According to DFT (r2SCAN), InAl₂P₂As in I4̄m2 has a heat of formation of -0.57 eV/atom.
At the DFT (r2SCAN) level, ordered CdSe₀.₅Te₀.₅ in I4̄2d shows a compression modulus of 46 GPa.
At the PBEsol on HSE06 bands + spin-orbit coupling level, bulk Janus 3R-MoSSe (P = 4 GPa) shows a directionally averaged electron mobility at 300 K of 232.4 cm² V⁻¹ s⁻¹, an electron mobility in the ab plane at 300 K of 213.4 cm² V⁻¹ s⁻¹, a mobility of electrons parallel to the c axis at T = 300 K of 270.4 cm² V⁻¹ s⁻¹, a directionally averaged hole mobility at 300 K of 319.7 cm² V⁻¹ s⁻¹, an in-plane (ab) hole mobility at 300 K of 407.4 cm² V⁻¹ s⁻¹ and a μh along c at 300 K of 144.3 cm² V⁻¹ s⁻¹.
According to hybrid DFT (HSE06), Sc₂TiS₄ in Cmmm has a G_Hill of 55.26 GPa, an isotropic Young's modulus in the Voigt–Reuss–Hill (VRH) scheme of 135.4 GPa, a Hill-averaged Poisson ratio of 0.225, a longitudinal sound speed in the polycrystalline material of 6.841 km/s, a polycrystalline shear wave velocity of 4.074 km/s and a Debye temperature (elastic) of 503.6 K.
According to r2SCAN+D3(BJ), Be₄SO₃ in Amm2 (+1% (001) biaxial strain) (remark: without LO-TO splitting) has an ω_max(Γ) of 914 1/cm.
At the MACE-MPA-0 (machine-learned potential) level, Nb₂PtAu in Cmmm (remark: without LO-TO splitting) shows an ω_max(Γ) of 204 1/cm.
According to hybrid DFT (HSE06), AlSiP in P3m1 (-3% biaxial strain in the (0001) plane) has a calculated bandgap of 1.31 eV.
At the vdW-DF-C09 level, RuAl₂ in Fm3̄m shows a heat of formation of -0.25 eV/atom.
At the DFT (r2SCAN) level, ordered In₀.₇₅Al₀.₂₅As in R3m (uniaxially strained by +1.6% along [112̄0]) shows a calculated smallest direct gap of 0.430 eV.
According to r2SCAN+D3(BJ), ZrClBr2 in Ama2 has a mass density of 4.013 g/cm³, an average nearest-neighbor distance of 2.623 angstrom, a cell length a of 6.142 angstrom, a b lattice parameter of 6.726 angstrom, a c lattice constant of 11.48 angstrom and a mean interatomic distance between chlorine and its 2 nearest neighbouring atoms of 2.556 angstrom.
At the DFT-LDA level, 1T-titanium disulphide shows a V/N of 17.3 Å³ per atom. In experiments on TiS2 (P-3m1), the volume is 18.96 Å³/atom (diffraction).
According to DFT (r2SCAN), MgCu₂GeSe₄ in I4̄2m (uniaxially strained by -1.5% along [001]) has an energy relative to the unstrained structure of 0.657 meV per atom and a σ_uniaxial (tensile > 0) of -0.613 GPa.
According to SevenNet-0 (machine-learned potential), K2BiRuO6 in Fm-3m has a compression modulus of 95 GPa.
According to PBEsol+SOC, ordered Sn₀.₃₇₅Si₀.₃₇₅Ge₀.₂₅ in Cm has an electronic density of states near the Fermi level (within about 0.4 eV) of 0.090 states/eV per atom.
According to SevenNet-0 (machine-learned potential), Ir₁₀NiPt in I4/mmm has a polycrystalline shear wave velocity of 1.807 km/s and a Debye temperature (elastic) of 250.2 K.
According to DFT (PBEsol), WNb₂Al in P4/mmm has a compression modulus of 191 GPa.
According to DFT (r2SCAN), ZrCu2Ga in Fm-3m has a heat of formation of -0.33 eV/atom.
According to PET-OMat-S (machine-learned potential), Hf2GaN in P63/mmc (+1.5% uniaxial strain along [1-100]) (remark: without LO-TO splitting) has an ω_max(Γ) of 534 1/cm.
According to PET-OMAD-S (machine-learned potential), cooperite (platinous sulfide) has an elastic stiffness coefficient c44 of 26.38 GPa, a Hill-averaged Poisson ratio of 0.399, a longitudinal sound speed in the polycrystalline material of 4.110 km/s, a polycrystalline shear wave velocity of 1.683 km/s and a Debye temperature (elastic) of 215.3 K.
According to DFT (r2SCAN), molybdenum diarsenide in C2/m (+0.8% (001) biaxial strain) has a cell length a of 9.142 angstrom, a b lattice parameter of 3.353 angstrom, a c lattice constant of 7.719 angstrom, a mass density of 7.936 g/cm³, an average nearest-neighbor distance of 2.558 angstrom and a shortest As–X distance (X in the first shell) of 2.459 angstrom. Experiment gives MoAs2 (monoclinic, C2/m) a = 9.064, c = 7.718 Å (single crystal, X-ray diffraction, on the paper's own axes).
According to rVV10, seleninyl difluoride in P1 (P = 3 GPa) (remark: without LO-TO splitting) has an ω_max(Γ) of 919 1/cm.
At the DFT (r2SCAN) level, Li₂GeMoN₄ in I4̄ (-1% (001) biaxial strain) (remark: without LO-TO splitting) shows an ω_max(Γ) of 928 1/cm.
According to DFT (r2SCAN), AlGa₂NAs₂ in Imm2 (uniaxially strained by +1.5% along [100]) has a cell length a of 3.761 angstrom, a b lattice parameter of 3.775 angstrom, a c lattice constant of 15.35 angstrom, a mass density of 5.033 g/cm³, an average nearest-neighbor distance of 2.226 angstrom and a shortest Al–X distance (X in the first shell) of 2.037 angstrom.
According to DFT-LDA, NiAs-type beryllium selenide has a calculated bandgap of 0.49 eV. In the lab, BeSe (F-43m) shows a band gap of 4.2 eV.